{"formula": "Y₂ScAlO₆", "sg": "P4/mmm", "xc": "DFT (PBEsol)", "heat of formation [eV per atom]": -3.2}
{"formula": "Re₂SeTe₃", "sg": "P3m1", "xc": "rev-vdW-DF2", "total magnetic moment per atom [μB per atom]": 0.1}
{"formula": "W3MoGeSi7", "sg": "Imm2", "case": "+2.4% biaxial strain in the (001) plane", "xc": "DFT (PBE)", "mean density of states in a window of roughly ±0.4 eV centred on E_F [states/eV per atom]": 0.136}
{"formula": "CoFe₂O₄", "sg": "Fd3̄m", "case": "at p = 10 GPa", "xc": "DFT (PBEsol)", "calculated VBM–CBM gap [eV]": 0.0}
{"formula": "InGa3O6", "sg": "Cm", "case": "+2.4% uniaxial strain along [001], other dimensions held", "xc": "HSE06@PBE", "calculated VBM–CBM gap [eV]": 3.1, "expt.": "In0.5Ga1.5O3 (alloy, monoclinic beta-Ga2O3 type (dominant), C2/m): band gap = 4.55 eV (film)"}
{"formula": "SiC", "sg": "P3m1", "case": "ε_[0001] = +1%, uniaxial", "xc": "GFN1-xTB (tight binding)", "hole effective mass (harmonic mean over directions) [m₀]": 0.916, "energy difference ΔE with respect to the unstrained lattice [meV/atom]": 1.494, "uniaxial stress σ (positive in tension) [GPa]": 4.197, "expt.": "unstrained SiC (alpha, wurtzite, P63mc): hole mass = 1 m_e (300 K)"}
{"formula": "LaYO₃", "sg": "P3m1", "case": "ε_[112̄0] = +3%, uniaxial", "xc": "GW (G0W0@PBE)", "calculated VBM–CBM gap [eV]": 5.5}
{"formula": "VPtNi", "sg": "Imm2", "xc": "DFT (PBE)", "volume [A^3/atom]": 13}
{"formula": "CoNiCu", "sg": "I4mm", "xc": "LAK", "total magnetic moment per atom [μB per atom]": 0.9}
{"formula": "WSe₃", "sg": "P4/ncc", "case": "(001) plane strained biaxially by -0.5%", "xc": "PET-MAD-S 1.6+D3(BJ) (machine-learned potential)", "remark": "doubtful: it relaxed to a cell whose proportions differ from the given one's by over 8%", "energy difference ΔE with respect to the unstrained lattice [meV/atom]": 0.621, "mean in-plane stress σ_∥ (positive = tensile) [GPa]": -0.739}
{"formula": "InSbSeTe2", "sg": "C2/m", "case": "on the lattice of BiSbSeTe2", "xc": "PBE+D3(BJ)", "mean density of states in a window of roughly ±0.2 eV centred on E_F [states/eV per atom]": 0.265}
{"formula": "CdTeMoO₆", "sg": "P4̄2₁m", "case": "biaxially strained by +2.4% in the (001) plane, cell otherwise fixed", "xc": "DFT-LDA", "calculated VBM–CBM gap [eV]": 3.0, "expt.": "unstrained CdTeMoO6 (tetragonal, P-421m): band gap = 3.59 eV"}
{"formula": "SbFeO₃", "sg": "R3m", "xc": "PET-OMat-S (machine-learned potential)", "bulk elastic modulus [GPa]": 76}
{"formula": "SrMg2Bi2", "sg": "P-3m1", "xc": "DFT (PBE)", "bulk elastic modulus [GPa]": 33}
{"formula": "OsAgS₃", "sg": "R3c", "xc": "revPBE", "mean density of states in a window of roughly ±0.2 eV centred on E_F [states/eV per atom]": 0.689}
{"formula": "PbIn2Te4", "case": "sheet", "xc": "DFT (PBE)", "heat of formation [eV per atom]": -0.3}
{"formula": "HfMoN₂", "sg": "P6̄m2", "xc": "DFT (PBEsol)", "remark": "without LO-TO splitting", "highest Γ-point phonon frequency [cm^-1]": 551}
{"formula": "CuAuClI", "sg": "Pmm2", "xc": "PBE+D3(BJ)", "a-axis length [Å]": 3.940, "cell length b [Å]": 3.957, "mass per unit volume [g/cc]": 7.418, "average nearest-neighbour interatomic distance [Å]": 2.660}
{"formula": "B2 MgTl", "sg": "Pm3̄m", "case": "(001) plane strained biaxially by +1.5%", "xc": "r2SCAN meta-GGA", "volume [A^3/atom]": 24, "expt.": "unstrained MgTl (Pm-3m): volume = 23.88 Å³/atom (diffraction)"}
{"formula": "ZrTi₃O₈", "sg": "Cmmm", "xc": "DFT-LDA", "heat of formation [eV per atom]": -3.5}
{"formula": "HfZrSn₂Se₈", "case": "2D sheet, -2.4% uniaxial strain along the shortest lattice vector", "xc": "optB88-vdW", "uniaxial stress (tension positive) [N/m]": -0.832}
{"formula": "Hf₂ZrSnS₈", "sg": "P4̄2m", "case": "at p = 5 GPa", "xc": "MACE-MPA-0 (machine-learned potential)", "volume [A^3/atom]": 20}
{"formula": "Hf₂NbNiSi₄", "sg": "Pm", "xc": "PET-OMat-S (machine-learned potential)", "bulk elastic modulus [GPa]": 126}
{"formula": "cubic Laves phase Be₂Ta", "xc": "r2SCAN meta-GGA", "mean density of states in a window of roughly ±0.2 eV centred on E_F [states/eV per atom]": 0.522}